DFT results

compound; space group; case; method; remark; result; measured
ordered In0.8Ga0.2Sb; Imm2; -; PET-OMAD-S (machine-learned potential); -; "Voigt–Reuss–Hill shear modulus 20.60 GPa; E_VRH 53.00 GPa; VRH Poisson's ratio 0.286; theoretical Vickers hardness (Hv, empirical model) 3.110 GPa; aggregate compressional wave velocity VP 3.484 km s⁻¹; polycrystalline shear wave velocity 1.906 km s⁻¹"; -
ilmenite-type CaO3Sn; -; -; GGA-PBE; -; formation energy -2.24 eV atom⁻¹; -
Al3TaO7; C2221; -; r²SCAN+rVV10; -; electron effective mass 1.04 m0; -
vacancy-ordered double perovskite Cl6Cs2Mo; Fm-3m; -; AM05; -; magnetic moment 0.22 μB/atom; -
CsBa2PBr2; P-6m2; -; DFT-LDA; doubtful; directional harmonic mean hole mass ⟨1/mh*⟩⁻¹ 2.250 m0; -
Be3Cd3SSe5; P3m1; -1.5% biaxial strain in the (0001) plane; HSE06@PBE; -; calculated direct gap Eg,dir 1.610 eV; -
Co3Fe5Pt2; P4/mmm; -1% biaxial strain in the (001) plane; GGA-PBEsol; -; magnetic moment 1.95 μB/atom; -
GaInO6Zn3; R3m; +2% uniaxial strain along [0001]; MACE-MPA-0 (machine-learned potential); -; volume per atom 12.4 Å³ per atom; -
β-AlLi; -; +2% biaxial strain in the (111) plane; GGA-PBE; -; volume per atom 16.7 Å³ per atom; -
GaSe; -; sheet, +1% uniaxial strain along a shortest lattice vector; PET-OMAD-S (machine-learned potential); -; "strain-induced change in total energy 0.575 meV atom⁻¹; uniaxial stress (tension positive) 0.614 N/m"; -
perovskite-type NbO3Rb; Amm2; -; GGA-PBEsol; -; "a-axis length 3.985 Å; lattice constant b 5.793 Å; cell parameter along the c axis 5.820 Å; density 5.595 g cm⁻³; avg. NN distance rNN 2.081 Å; shortest O–neighbor distance in the first coordination shell 1.868 Å"; a = 3.994, b = 5.822, c = 5.865 Å (orthorhombic perovskite, single crystal, 293 K, single-crystal XRD, on the paper's own axes)
YZr4Ni5Sn5; R3m; -; GGA-PBE; -; maximum atom-resolved spin moment 0.000 μB; -
Se2W; -; atomically thin sheet, -1% biaxial strain in its plane; r²SCAN; -; calculated direct gap Eg,dir 1.789 eV; -
pyrochlore AgTaO3; Fd-3m; -; r²SCAN; -; K0 143 GPa; -
AgCo7O8; R-3m; -; GGA-PBE; -; maximum atom-resolved spin moment 2.445 μB; -
MnCr2O4; I41/amd; -; PBE+U; -; magnetic moment 0.00 μB/atom; MnCr2O4 (Fd-3m): saturation moment per atom = 0.176 μB